First-principles data

KPdF5 (No. 19)
functional: r²SCAN
density: 3.97 g/cm³
energy above competing phases: -29 meV/atom
cohesive energy: 3.35 eV/atom

MnTiS2 (No. 187)
functional: r²SCAN
bulk modulus: 97 GPa

Y2PaRu2 (C2/c)
functional: anisotropic Eliashberg theory in r2SCAN
superconducting temperature by anisotropic Eliashberg theory in r2SCAN: 10.5 K

LaTe2S (No. 63)
functional: r2SCAN+rVV10
energy of formation: -1.32 eV/atom

Be2SiO4 (I-4), temperature: 300
functional: r²SCAN
lattice thermal conductivity in its best direction at 300 K by the Boltzmann equation in r2SCAN: 85.87 W/(m K)
mean lattice thermal conductivity with one isotope of each element at 300 K by the Boltzmann equation in r2SCAN: 84.36 W/(m K)
share of the heat-carrying phonons' scattering that is by four-phonon collisions at 300 K by the Boltzmann equation in r2SCAN: 1.6 %
free path beyond which half of the heat is carried at 300 K by the Boltzmann equation in r2SCAN: 98.2 nm
lattice thermal conductivity along a at 300 K by the Boltzmann equation in r2SCAN: 85.87 W/(m K)
lattice thermal conductivity along b at 300 K by the Boltzmann equation in r2SCAN: 85.87 W/(m K)

(100)-oriented CsTl3Sn4TeS5 surface (No. 4)
functional: r2SCAN+rVV10
ionization energy: 4.67 eV

Cu3Nb2O8 (P-1)
functional: Boltzmann equation in the hybrid HSE06
remark: without scattering by spins
ratio of the best direction's lattice thermal conductivity to the worst's at 300 K by the Boltzmann equation in HSE06: 2.79
lattice thermal conductivity in its worst direction at 300 K by the Boltzmann equation in HSE06: 3.19 W/(m K)
mean lattice thermal conductivity at 300 K by the Boltzmann equation in HSE06: 6.54 W/(m K)
mean lattice thermal conductivity in HSE06 at 300 K in grains of 50 nm: 4 W/(m K)
lab value: thermal conductivity = 6.1 W/(m K) (polycrystal, 95% dense, 295 K, xenon flash)

TlBaAg2Cu2Se4 (Cmm2)
functional: r²SCAN
density: 7.18 g/cm³
energy above competing phases: 36 meV/atom
cohesive energy: 3.42 eV/atom
states at Fermi level: 0.56 per eV per atom

TiNi2Ga2 (No. 164)
functional: r2SCAN, from the Fermi surface
mean plasma frequency: 2.31 eV

ordered Sn0.25Ge0.75O2 (No. 65), temperature: 300
functional: r²SCAN
lattice thermal conductivity along c at 300 K by the Boltzmann equation in r2SCAN: 35.04 W/(m K)

ordered Hg0.5Cd0.5I2 (No. 82)
functional: at 0 K, LDA
largest clamped Pockels coefficient r: 15.79 pm/V
largest clamped n³r: 217.0 pm/V
largest clamped n³r over the permittivity along the field: 21.49 pm/V

Cu9Sc5Se12 (No. 157)
functional: r2SCAN+rVV10
bulk modulus: 77 GPa

Zr4N3Cl2 (No. 164)
functional: LDA
volume: 14.4 Å³/atom

AgAlSe2 (No. 19)
functional: HSE06
theoretical band gap: 2.53 eV
lab value: AgAlSe2 (chalcopyrite, I-42d): band gap = 2.55 eV

(01-12)-oriented Zn3BeSi2O8 surface (No. 146)
functional: r²SCAN
surface energy: 1.13 J/m2

Co4Cr2O9 (No. 150)
functional: HSE06
theoretical band gap: 3.43 eV

(010)-oriented Cu3CoAl2O6 surface (No. 12), spin-paired calculation
functional: r²SCAN
remark: may be polar
surface energy: 1.66 J/m2

PdO2 (No. 60)
functional: r2SCAN+rVV10
shear modulus: 95 GPa
Young's modulus: 250 GPa

DyAlWO6 (No. 33)
functional: r²SCAN
remark: 4f levels left out
theoretical band gap: 3.78 eV

Ba3Se4 (No. 12)
functional: r2SCAN+rVV10
bulk modulus: 36 GPa

(11-20)-oriented ordered Sn0.75Ge0.25Te surface (No. 160)
functional: r2SCAN+rVV10
surface energy: 0.40 J/m2

(111)-oriented LiAgSb surface (No. 216)
functional: r²SCAN
surface energy: 0.56 J/m2

SrIrO4 (No. 8)
functional: HSE06
theoretical band gap: 2.00 eV

alpha-TbB3O6
functional: PBEsol, quasi-harmonic to first order
mean linear thermal expansion at 300 K by PBEsol: 8.6 10⁻⁶/K
mean linear thermal expansion from 300 to 1000 K by PBEsol: 10.0 10⁻⁶/K
mean Grüneisen parameter at 300 K by PBEsol: 1.19
thermal pressure coefficient at 300 K by PBEsol: 2.96 MPa/K
thermal expansion along a at 300 K by PBEsol: 1.9 10⁻⁶/K
thermal expansion along b at 300 K by PBEsol: 9.6 10⁻⁶/K

ZnSi3SbAs (P-3m1)
functional: r2SCAN+rVV10
density: 4.13 g/cm³
cohesive energy: 3.66 eV/atom

Ta2As (No. 58)
functional: r2SCAN+rVV10
net moment: 0.00 μB/atom

La2O2Te (No. 139)
functional: DD-r2SCANH with spin-orbit coupling
theoretical band gap: 3.11 eV

ZnIn2SnN4 (I-4)
functional: HSE06
theoretical band gap: 0.83 eV

Cs4Te3S3 (P1)
functional: r²SCAN
bulk modulus: 13 GPa

dolomite-type BaTi(BO3)2
functional: r²SCAN
shear modulus: 47 GPa
Young's modulus: 124 GPa

AlHCl2 (Immm)
functional: r2SCAN+rVV10
energy of formation: -1.27 eV/atom

Tb2GeH3 (Cmcm)
functional: r²SCAN
volume: 13.9 Å³/atom